Calculated properties

NiAs-type PtSb (P63/mmc) (compare: mixture) was studied in RPBE, where its volume in RPBE equals 21.90 Å³ per atom and its formation energy in RPBE equals -0.397 eV per atom. Experiment gives PtSb (P63/mmc) a volume of 20.10 Å³/atom (diffraction) and a formation enthalpy of -105 kJ/mol (298.15 K, direct synthesis calorimetry). Within RPBE, potassium ozonide (I4/mcm) (compare: mixture) is found to have a volume in RPBE of 19.73 Å³ per atom, a formation energy in RPBE of -0.551 eV per atom and a largest moment on an atom in RPBE of 0.28 μB. As measured, it has a volume of 16.64 Å³/atom (253 K, diffraction) and a formation enthalpy of -62.1 kcal/mol (298 K). Ta3ReS6 (P6322) (compare: mixture) was studied in RPBE, where its volume in RPBE equals 17.81 Å³ per atom and its formation energy in RPBE equals -0.811 eV per atom. Within RPBE, Li7Rh (Pmna) (compare: mixture) is found to have a volume in RPBE of 16.70 Å³ per atom and a formation energy in RPBE of -0.035 eV per atom. Within RPBE, CrB3P5 (P3m1) (compare: mixture) is found to have a volume in RPBE of 12.92 Å³ per atom and a formation energy in RPBE of -0.353 eV per atom. Within RPBE, LaZn2Ga2 (I4/mmm) (compare: mixture) is found to have a volume in RPBE of 20.62 Å³ per atom and a formation energy in RPBE of -0.506 eV per atom. PtO2 (R-3m) (compare: structure) was studied in RPBE, where its volume in RPBE equals 16.46 Å³ per atom and its formation energy in RPBE equals -0.368 eV per atom. Experiment gives PtO2 (phase not stated) a formation enthalpy of -134 kJ/mol (298 K). Within RPBE, MnO2 (P2/m) (compare: structure) is found to have a volume in RPBE of 10.92 Å³ per atom, a formation energy in RPBE of -1.531 eV per atom and a largest moment on an atom in RPBE of 2.56 μB. In the lab, MnO2 (Braunstein) shows a formation enthalpy of -520 kJ/mol (298 K). In the lab, MnO2 (P42/mnm) shows a volume of 9.21 Å³/atom (diffraction).